Compound  Symmetry  observed  Functional  Formation energy per atom [eV per atom]
MoCoB  Pnma  -  DFT-r2SCAN  -0.38
MoSe2  P-6m2  MoSe2 (P63/mmc): formation enthalpy = -234.2 kJ/mol (powder, 298.15 K, fluorine-combustion calorimetry)  HSE06+D3  -0.71
spinel ZnAl2Se4  -  -  r2SCAN+rVV10  -0.95
CaRhIn4  Pmma  -  DFT-r2SCAN  -0.52